formula	space group	system	method	result	lab value
tetragonal BaAg₂F₈	I422, tetragonal	neutral silver vacancy, 33-atom supercell	HSE06 hybrid DFT	calculated E_LUMO − E_HOMO 0.424 eV; net μ_spin per cell 1 Bohr magnetons; largest atomic spin magnetic moment 0.226 Bohr magnetons	-
tetragonal silver indium sulfide	-	-	SCAN0	calculated maximum bandgap in the neighbourhood of the Fermi energy 2.370 eV; calculated E_LUMO − E_HOMO 2.370 eV	band gap = 1.9 eV (chalcopyrite, 298 K, low-temperature form)
tetragonal AgHg₂GaSe₄	I4̄2m, tetragonal	-	HSE06 hybrid DFT	calculated maximum bandgap in the neighbourhood of the Fermi energy 0.573 eV; calculated E_LUMO − E_HOMO 0.573 eV	-
monoclinic CaVAs₂O₈	C2/m, monoclinic	-	DFT (PBEsol)	minimum atomic pair distance r_min 1.654 Å	-
(101̄0) trigonal MoVC₂ surface	P3̄m1, trigonal	film thickness 9.9 Å	DFT (PBEsol)	calculated band gap 0.00 eV	-
monoclinic bismuth bromide	P2₁/c, monoclinic	sheet, layer count 2	r2SCAN+D3(BJ)	ionization potential (IP) 7.38 eV	-
(110) orthorhombic calcium iridate surface	Cmcm, orthorhombic	film thickness 12.1 Å	BLYP	calculated band gap 0.00 eV	bulk CaIrO3 (post-perovskite, Cmcm): band gap = 0.34 eV (resistivity)
tetragonal ZrMn₂P₂	I4/mmm, tetragonal	-	DFT-LDA	N(E) within ~0.2 eV of E_F 0.824 states/eV per atom	-